DFT results

Calculations on Sc2InN3 (P-3m1) with DFT-LDA yield a ΔE_f of -1.58 eV atom⁻¹. Calculations on HfNbAlC (P-6m2) with GGA-PBEsol yield a ΔE_f of -0.65 eV atom⁻¹. With SevenNet-l3i5 (machine-learned potential), we obtain for Pb2ZrRuO6 (I4mm) a ΔE_f of -1.68 eV atom⁻¹. Calculations on TaTi2VSi4 (Pmm2) with PW91 (remark: doubtful: it includes the strain energy of another functional's geometry) yield a ΔE_f of -0.35 eV atom⁻¹. With r2SCAN+rVV10, we obtain for Fe2Ta4S5Se5 (Cm) (ferromagnetic) (remark: doubtful: it includes the strain energy of another functional's geometry) a ΔE_f of -0.90 eV atom⁻¹. Calculations on InS (I4/mcm) with r2SCAN+SOC yield a ΔE_f of -0.59 eV atom⁻¹. Experiment gives InS (Pnnm) a formation enthalpy of -33.6 kcal/mol (298 K, combustion calorimetry). With r2SCAN+rVV10, we obtain for PbHgS2 (P3m1) a ΔE_f of -0.33 eV atom⁻¹. Calculations on MgSiO3 (C2/m) with DFT-LDA (remark: doubtful: it includes the strain energy of another functional's geometry) yield a ΔE_f of -2.86 eV atom⁻¹. As measured, MgSiO3 (Pbca) has a formation enthalpy of -1546 kJ/mol (298.15 K, critical evaluation of calorimetric and phase-equilibrium data). Calculations on rock-salt YBi with MACE-MPA-0 (machine-learned potential) yield a ΔE_f of -0.91 eV atom⁻¹. Measurements on it find a formation enthalpy of -44 kcal/mol (NaCl type). Calculations on Pt3S2Se4 (C2/m) with DFT-LDA (remark: doubtful: it includes the strain energy of another functional's geometry) yield a ΔE_f of -0.45 eV atom⁻¹. Calculations on a sheet of HfTaSe4 with GGA-PBE yield a ΔE_f of -1.08 eV atom⁻¹. With DFT-LDA, we obtain for V4Ni4PbSi3 (P-43m) (remark: doubtful: it includes the strain energy of another functional's geometry) a ΔE_f of -0.17 eV atom⁻¹.